Simulation summary

According to GW (G₀W₀@r2SCAN), β-Ga2O3 (start: r²SCAN) has a computed electronic band gap of 4.95 eV. Experimentally, Ga2O3 (C2/m) has a band gap of 4.6 eV (beta, monoclinic, powder, 300 K, diffuse reflectance).
At the an optimally tuned hybrid with spin-orbit coupling level, orthorhombic Cu2MgSiSe4 (space group No. 31) shows a computed electronic band gap of 2.36 eV.
According to HSE06, Ba2Cu2ThSe5 (space group C2/m) has a computed electronic band gap of 1.37 eV.
At the r²SCAN level, tetragonal SrCaSi4 (space group No. 119) shows a computed electronic band gap of 0.00 eV.